DFT results

the Hubbard-I limit (on PBEsol, with multiplets scaled to measurement) gives Cs2LiCeCl6 (Fm-3m) a f ion's valence in the Hubbard-I limit of 3 and an energy to bring an electron from the filled bands into the f shell, in the Hubbard-I limit of 6.1 eV.